Calculated properties

Crystal; Space group; Case; Theory; Remark; Result; lab value
O2Si; P41212; external pressure of 4 GPa; HSE06; -; calculated bandgap energy 7.83 eV; O2Si (P3221): optical gap 8.5 eV (the onset of absorption, not the exciton's peak, at 80 K, by optical absorption, on a single crystal)
Fe2InRh3; P-3m1; -; PBEsol; -; heat of formation -0.09 eV per atom; -
t-HfO2; -; -3% biaxial strain parallel to (001), zero out-of-plane strain; PET-OMAD-S (machine-learned potential); -; lowest Γ-point phonon frequency excluding acoustic modes (imaginary reported as negative) 119.6 cm-1; -
Ru6GeSi2; P-62m; on the lattice of Pt6GeSi2; PBE; -; "average nearest-neighbor distance 2.542 Å; first-shell ⟨d⟩ at the Ru site 2.784 Å"; -
GaSbSe2Te; R3m; -; PBE+D3(BJ); without LO-TO splitting; ω_max(Γ) 205 cm-1; -
GaO3Sc; R-3c; -; PBE; -; Debye temperature Θ_D from the average sound velocity 564.9 K; -
GaNbO6Sr2; P4/mmm; -; HSE06@PBE; -; calculated bandgap energy 2.80 eV; GaNbO6Sr2 (I4/m): band gap 3.8 eV (powder, diffuse reflectance)
CoMo2Ru; P3m1; -; PBEsol; doubtful: the average over energy may be far from the value at the Fermi level itself, and can even change the other way; density of states within about 0.2 eV of the Fermi energy 1.033 states/eV per atom; -